crystal & symmetry & system & method & remark & ionization potential [eV] & measured \\
\hline
4H-Ge & P63/mmc & (0001) surface, 6.7 Å film, hydrogen-capped & HSEsol & - & 5.05 & - \\
hexagonal Lu₂O₃ & - & (0001) slab, 11.4 Å thick film & LDA & - & 6.79 & - \\
Ga₂SeS & - & atomically thin sheet & PBE & - & 6.02 & - \\
rutile SnO₂ & - & (1 0 0) slab, 9.5 Å thick film & HSE06 & - & 9.20 & SnO2 (rutile, P42/mnm): ionisation energy 8.5 eV \\
GaKF₄ & #119 & (1 0 0) slab, 7.4 Å thick film & LAK & - & 9.12 & - \\
MgSb₂O₆ & #136 & (1 0 0) slab, 4.7 Å thick film & LDA & - & 8.37 & - \\
alpha-SnSe & #62 & atomically thin sheet, 1 layer thick & HSE06@PBE & doubtful: differences from other cells or methods may come from unequal k-meshes, smearings or other settings & 4.52 & SnSe (orthorhombic (GeS-type, Pnma)): ionisation energy 4.92 eV ((100) face, XPS secondary cut-off) \\
Ga₅P₂As₂Sb & #119 & (1 0 0) slab, 4.0 Å thick film & PBEsol & - & 4.63 & - \\
tetragonal HfO₂ & - & (1 0 0) slab, 3.6 Å thick film & PBE & - & 6.35 & - \\
Cd₂PCl & - & thin film exposing the (112̄0) face, ~9 Å thick, indexed on the ordered crystal's axes, outermost P replaced by As & PBE & - & 5.13 & - \\
2H-CdI₂ & - & atomically thin sheet, N = 4 layers & PBE+D3(BJ) & - & 6.23 & - \\
VNbO₅ & #8 & (0 1 0) slab, 9.2 Å thick film & PBEsol & - & 6.68 & - \\
Sn₂SiGe₃ & #156 & (112̄0) slab, H-terminated 4.2 Å slab & rev-vdW-DF2 & - & 5.10 & - \\
monoclinic KO₃Cl & #11 & (0 1 0) slab, 5.6 Å thick film & r²SCAN & - & 7.20 & - \\
InN & - & (112̄0) slab, 3.6 Å thick film & HSEsol & - & 6.13 & - \\
CuLiCl₂ & #156 & (112̄0) slab, 7.8 Å thick film & PBE+D3 & - & 5.32 & - \\
MoTa₂O₈ & - & atomically thin sheet & r²SCAN & doubtful & 9.22 & - \\
HfSSe & #156 & atomically thin sheet, 1 layer thick & PBE & - & 5.73 & - \\
GaIn₃N₄ & #160 & (112̄0) slab, 8.6 Å thick film & PBEsol & - & 5.22 & - \\
Sn2SSe3 & Cm & sheet, 1 layer & HSE06@PBE & doubtful & 6.49 & - \\
AlAsN2O & Cc & (010) surface, 8.7 Å film & PBEsol & - & 6.40 & - \\
BiSbSeTe2 & R3m & sheet, 1 layer & HSE06 & doubtful & 5.48 & - \\
InCuO₂ & #156 & (112̄0) slab, 3.5 Å thick film & r²SCAN & - & 5.06 & - \\
ilmenite SnCdO₃ & - & (0001) slab, 10.0 Å thick film & PBE & - & 6.33 & - \\